{"compound": "Co3K2CsSe6", "space_group": "C2/m, #12", "method": "DFT-PBEsol", "cell volume per atom [Å^3/atom]": 21.3}
{"compound": "sodium triniobate (NaNb3O8)", "space_group": "C2/c, #15", "method": "DFT (r2SCAN)", "cell volume per atom [Å^3/atom]": 12.2, "lab value": "NaNb3O8 (Pmmn): volume 14.05 Å³/atom (diffraction)"}
{"compound": "GaAlInAs2P", "space_group": "Cm, #8", "method": "hybrid DFT (HSE06)", "cell volume per atom [Å^3/atom]": 23.8}
{"compound": "ordered Zn0.25Hg0.75S", "space_group": "R3m, #160", "method": "DFT (LDA)", "cell volume per atom [Å^3/atom]": 23.2}
{"compound": "NiPtCo2Cu2", "space_group": "P4/mmm, #123", "system": "(001) in-plane biaxial strain of +1%", "method": "AM05", "cell volume per atom [Å^3/atom]": 11.6}
{"compound": "rock-salt CsF", "space_group": "Fm-3m", "system": "+0.75% biaxial strain in the (001) plane", "method": "DFT-PBEsol", "cell volume per atom [Å^3/atom]": 26.5, "lab value": "unstrained CsF (Fm-3m): volume 27.11 Å³/atom (diffraction)"}
{"compound": "ordered Mg0.75Cd1.25C", "space_group": "P-43m, #215", "method": "hybrid DFT (HSE06)", "cell volume per atom [Å^3/atom]": 15.1}
{"compound": "CuTiHf", "space_group": "I4mm, #107", "method": "PET-OMat-S (machine-learned potential)", "cell volume per atom [Å^3/atom]": 17.1}